Pb1 Pt1 Sr1 [P2$_{1}$3, cubic] | DFT (PBEsol) | electronic DOS in a window of about ±0.4 eV centered on the Fermi energy 0.530 states/eV per atom
AlB6As7 [R3] | GFN1-xTB (tight binding) | CBM effective mass 0.32 m₀
Bi1 Hg1 Na1 Sr1 [F$\bar{4}$3m, cubic], -3% biaxial strain parallel to (001) | DFT (PBEsol) | mean atomic volume 28.4 A^3/atom
Ba3 Ir4 Sr1 Ta4 [I4mm, tetragonal] | DFT (PBEsol) | electronic DOS in a window of about ±0.4 eV centered on the Fermi energy 0.859 states/eV per atom
S1 Sb4 Se1 Te4, 2D sheet, uniaxial ε = +2% along the shortest lattice translation | DFT (r2SCAN) | hole eff. mass (directional harmonic avg.) 0.314 m₀ | elastic strain energy 1.998 meV per atom | in-plane uniaxial stress (+ tensile, − compressive) 0.931 N/m
molybdenum(VI) tetrachloride oxide (MoOCl$_{4}$) [I4, tetragonal] | optB88-vdW | elastic constant C$_{33}$ 58.93 GPa | elastic constant C$_{44}$ 12.72 GPa | ν$_{VRH}$ 0.232
C$_{8}$H$_{2}$F$_{4}$S$_{4}$ [C2/m, monoclinic], at 4.5 GPa | r2SCAN+D4 | hole eff. mass (directional harmonic avg.) 1.345 m₀
4H(b)-tantalum(IV) selenide, uniaxially strained by -2.4% along [11$\bar{2}$0], zero transverse strain | r2SCAN+D3(BJ) | average nearest-neighbor distance 2.578 Å | minimum distance from Se to its nearest neighbors 2.578 Å | longest Se bond length in the first coordination shell 2.597 Å
Ge1 Ir1 Mn1 Mo1 [F$\bar{4}$3m, cubic], +2% [001] uniaxial strain | WC (remark: doubtful) | electronic DOS in a window of about ±0.2 eV centered on the Fermi energy 0.336 states/eV per atom | mean carrier speed at the Fermi energy 3.365 10⁵ m/s | spin polarization near the Fermi level 45.16 % | largest local magnetic moment (spin contribution) 2.620 Bohr magnetons
Br1 I2 Ti1 [Ama2, orthorhombic] | vdW-DF-cx (remark: doubtful: the k-mesh, or the interpolation on it, may be too coarse) | net magnetization 0.12 μB per atom
Al4 As4 Ga1 Sb1 [Imm2, orthorhombic] | PET-OMAD-S (machine-learned potential) | Debye temperature from elastic constants 332.1 K
TiRuRhTl [F-43m] | MS1 | electronic DOS in a window of about ±0.2 eV centered on the Fermi energy 0.185 states/eV per atom | mean carrier speed at the Fermi energy 2.947 10⁵ m/s
SrPtAl2 [P21/m], on the lattice of SrFeAl2 | DFT (PBEsol) | B$_{0}$ 77 GPa
Al6 Hf10 N1 [P$\bar{3}$1m, trigonal] | MS-B86bl (remark: doubtful: it includes the strain energy of another functional's geometry) | formation energy from the elements -0.48 eV per atom
Ca1 H6 Lu1 Na1 [P$\bar{6}$, hexagonal], -0.8% biaxial strain parallel to (11$\bar{2}$0) | r2SCAN+rVV10 | calculated band-gap energy 3.58 eV
gallium(II) iodide (GaI$_{2}$) [Cm, monoclinic] | optB88-vdW | mean atomic volume 41.6 A^3/atom; vs experimental value: GaI2 (R3c): volume 39.97 Å³/atom (diffraction)
Pt1 Se1 Ta2 Te5 [Cm, monoclinic] | rVV10 | formation energy from the elements -0.30 eV per atom
Se1 Sn1 Te1 [P3m1, trigonal], in the PtSeTe lattice | r2SCAN+rVV10 | electronic DOS in a window of about ±0.2 eV centered on the Fermi energy 0.362 states/eV per atom | mean carrier speed at the Fermi energy 8.427 10⁵ m/s
Kr [P63/mmc], +2% uniaxial strain along [1-100] | DFT (LDA) | wavenumber of the lowest-lying optical phonon at the Brillouin zone centre (negative if imaginary) 29.73 cm^-1
Nb7Mo [P4/mmm] | DFT (PBEsol) (remark: without LO-TO splitting) | highest-frequency Γ mode without LO–TO splitting 231 cm^-1
Ba5Sb2OTe [P4/mmm] | DFT (LDA) | calculated band-gap energy 0.44 eV
In3 Ni2 [P$\bar{3}$m1, trigonal], +0.75% [11$\bar{2}$0] uniaxial strain | v2-sregTM | electronic DOS in a window of about ±0.2 eV centered on the Fermi energy 0.343 states/eV per atom
TaS2 [R-3m], at 6 GPa | r2SCAN+D3(BJ) | mean atomic volume 18.0 A^3/atom; vs experimental value: TaS2 (Fmm2) at ambient pressure: volume 35.06 Å³/atom (diffraction)
elpasolite K$_{2}$LiAlH$_{6}$ | RPA@r2SCAN | formation energy from the elements -0.37 eV per atom